First-principles data

Calculations on PtFe (R-3m, rhombohedral) (biaxially strained by -1% in the (0001) plane) with MACE-MPA-0 (machine-learned potential) (remark: not the ground state) yield an average volume per atom of 13.9 A^3/atom. In the lab, unstrained PtFe (P4/mmm) shows a volume of 13.80 Å³/atom (diffraction). Calculations on SrAgSH (P4/nmm, tetragonal) with SevenNet-0 (machine-learned potential) (remark: doubtful: it relaxed to a cell whose proportions differ from the given one's by over 8%; without LO-TO splitting) yield a highest optical phonon frequency at Γ of 941 cm^-1. Calculations on Cu3Ti-type Cu3Sn with PBE+rVV10L yield a mean density of states in a window of roughly ±0.2 eV centred on EF of 0.272 states/eV per atom. With SevenNet-l3i5 (machine-learned potential), we obtain for TaSbS5 (I4mm) an average volume per atom of 37.8 A^3/atom. Calculations on ScGe2SbTe5 (P3m1, trigonal) with GLLB-SC yield a conduction-band effective mass of 0.55 m0. Calculations on MgReSbBi (I4/mmm, tetragonal) (at p = 2 GPa) with PBEsol yield a lattice constant a of 4.266 Å, a c of 19.02 Å, a mass per unit volume of 10.39 g cm⁻³, an average nearest-neighbor distance ⟨dNN⟩ of 2.897 Å, a shortest Re–neighbor distance in the first coordination shell of 2.807 Å and a longest Re–neighbour distance in the first coordination sphere of 3.016 Å. With HSE06@PBE, we obtain for SnSiO4 (F-43m, cubic) a calculated direct gap Eg,dir of 4.899 eV. Calculations on Nb3Mo3AgAl (Pmm2) (+2.4% uniaxial strain along [010]) with rSCAN yield a mean density of states in a window of roughly ±0.2 eV centred on EF of 1.016 states/eV per atom.